Calculated properties

Crystal; Symmetry; Case; Method; Remark; Result; observed
In₂GaAl₃As₆; P1, triclinic; germanium-on-gallium substitution, 1/4 substitution; r²SCAN+SOC; doubtful: it includes the strain energy of another functional's geometry; substitutional energy 1.60 eV; -
Sr₂NiAuN; P4/mmm, tetragonal; neutral interstitial hydrogen atom, 30-atom supercell; r²SCAN+SOC; -; density of states within about 0.4 eV of the Fermi energy 0.494 states/eV per atom; -
GaAl₂BAs₄; Pmm2, orthorhombic; neutral arsenic-on-aluminum antisite, 64-atom supercell; B3PW91; doubtful; "theoretical widest gap in the density of states around EF 0.822 eV; theoretical HOMO-LUMO gap 0.822 eV"; -
BaSrPd₂P₂; P3̄m1, trigonal; -; DFT-PBEsol; -; "c33 105.8 GPa; c44 31.28 GPa; Poisson's ratio from the Hill-averaged bulk and shear moduli 0.321; longitudinal wave velocity of the polycrystalline aggregate 4.458 km/s; transverse elastic wave velocity in the polycrystal 2.288 km/s; ΘD (elastic) 270.4 K"; -
Cu₂SnBr₆; R3̄, rhombohedral; 2D sheet, 2-layer-thick film; HISS; -; theoretical bandgap 2.21 eV; -
(112̄0)-oriented Mg₄Ag₃Ge surface; R3̄m, rhombohedral; 9.3 Å thick layer; DFT-PBEsol; -; surface energy per unit area 0.84 J m⁻²; -
In2GaSb3; P3m1; -; SG4; -; theoretical HOMO-LUMO gap 0.000 eV; -
Cd3Zn2Se5; Cm; -; PET-MAD-S 1.6 (machine-learned potential); -; "G_VRH 20.01 GPa; Young's modulus E in the Hill approximation 53.25 GPa; Poisson's ratio from the Hill-averaged bulk and shear moduli 0.331; longitudinal wave velocity of the polycrystalline aggregate 3.804 km/s; transverse elastic wave velocity in the polycrystal 1.913 km/s; ΘD (elastic) 215.0 K"; -
Ni3AuSn2Sb; P1; -; hybrid DFT (HSE06); -; theoretical bandgap 0.00 eV; -
(100)-oriented CaCo₂P₂ surface; I4/mmm, tetragonal; 7.6 Å thick layer; r²SCAN+rVV10; -; E_vac − EF 4.19 eV; -
Nd₂CN₂O₂; P3̄m1, trigonal; -; DFT (r2SCAN); -; E_f -2.30 eV atom⁻¹; -
TlCuBiCl6; C2; (100) surface, 10.4 Å film; GAM; -; magnetic moment 0.11 μ_B/atom; -
FrZnI₃; Cmc2₁, orthorhombic; -; hybrid DFT (HSE06); -; theoretical min. direct gap 4.112 eV; -
MgZn₂Se₂Te; Imm2, orthorhombic; -; PET-OMat-S (machine-learned potential); -; E_f -0.76 eV atom⁻¹; -
inverse spinel nickel aluminate; Imma, orthorhombic; neutral aluminum-on-nickel antisite, 28-atom supercell; DFT (r2SCAN); -; theoretical HOMO-LUMO gap 0.000 eV; -
UO3; P212121; W substituting for U, 1 in 8; DFT-PBEsol; -; "lattice constant a 5.167 angstrom; b-axis lattice constant 5.482 angstrom; unit-cell parameter c 7.368 angstrom; ΔV/V (per-atom volumes) -1.364 %"; -
CoNi₂Cu₂Al₅; P4mm, tetragonal; -; DFT-PBEsol; -; "density of states within about 0.4 eV of the Fermi energy 0.362 states/eV per atom; spin polarization near the Fermi level 1.23 %; largest single-site spin moment (m_max) 0.441 μ_B"; -
YLuNb₂O₈; P2, monoclinic; neutral niobium monovacancy (site 2 of 2), 24-atom supercell; WC; -; "net μ_spin per cell 5 μ_B; largest single-site spin moment (m_max) 1.117 μ_B"; -
PbInGaO4; Imma; -; hybrid DFT (HSE06); -; theoretical bandgap 2.58 eV; -
MgFeAlO₄; Imma, orthorhombic; neutral iron-on-magnesium antisite, 28-atom supercell; hybrid DFT (HSE06); -; "theoretical HOMO-LUMO gap 1.177 eV; net μ_spin per cell 4 μ_B; largest single-site spin moment (m_max) 4.151 μ_B"; -
Cu2SnS3; Fdd2; (010) surface, 17.1 Å film; HISS; -; IP 5.93 eV; Cu2SnS3 (Cc): ionisation energy = 5.18 eV (powder, photoemission yield spectroscopy)
Mg₄Pt₂InAl; P6̄m2, hexagonal; zinc-on-indium substitution, 1/4 substitution; vdW-DF; doubtful; density of states within about 0.4 eV of the Fermi energy 0.317 states/eV per atom; -
CrAl3; I4/mmm; W substituting for Cr, 1 in 8; DFT (r2SCAN); -; substitutional energy 0.26 eV; -
(010)-oriented Ga₂Al₃As₄Sb surface; Imm2, orthorhombic; 4.1 Å thick layer; HISS; -; CBM depth below vacuum 3.50 eV; -